Computed values

PBEsol gives C40 TaGe2 an average volume per atom of 16 Å3/atom. Experimentally, it has a volume of 15.79 Å³/atom (diffraction).
r2SCAN predicts that MgAu2In2 (space group Pmmn) has a density ρ of 10.15 g/cm^3, an E_compound − E_competing phases of 20 meV per atom, a cohesive energy per atom of 3.07 eV per atom and a total density of states (TDOS) at EF of 0.27 per eV per atom.
PBEsol+DMFT at 600 K with a fixed double counting, paramagnetic gives Ni7As (space group Fm-3m) a calculated paramagnetic-phase band gap from dynamical mean-field theory of 0.0 eV, a DMFT mass enhancement of 1.85, a γ_DMFT per f.u. of 83.0 mJ/(mol K²), a largest single-axis instantaneous local moment from dynamical mean-field theory of 1.03 Bohr magnetons and a maximum single-axis long-lived local moment of the paramagnetic phase from DMFT of 0.26 Bohr magnetons.
r²SCAN+rVV10 predicts that the (021) face of P (space group C2/m) has a surface energy γ of 0.1 J m-2.